crystal, space group, case, theory, remark, atomic volume [Å3/atom], lab value
Ru7Co, Pmmm, -, SevenNet-l3i5 (machine-learned potential), -, 13.7, -
tetragonal Li₂HgI₄, I4̄, -, DFT (PBE), -, 38.7, -
AuAg2CuIn12, Pmm2, at 0.5 GPa, r2SCAN meta-GGA, -, 24.2, -
orthorhombic Sr₂InMnO₅F, Pmmm, -, MACE-MPA-0 (machine-learned potential), not the ground state, 13.5, -
thenardite (Na₂SO₄), -, (001)-plane biaxial strain: -1.5%, MACE-MPA-0+D3(BJ) (machine-learned potential), -, 12.4, unstrained Na2SO4 (Fddd): volume 12.67 Å³/atom (diffraction)
trigonal In₄TeSeS₂, P3m1, "P3m1 configuration, 25% heteroatomic pairs", PBE+D3(BJ), -, 29.3, -
rhombohedral In₂Al₃PSb₄, R3m, -, PW91, -, 30.9, -
Ta2S5, C2/m, -, DFT (PBEsol), -, 25.0, -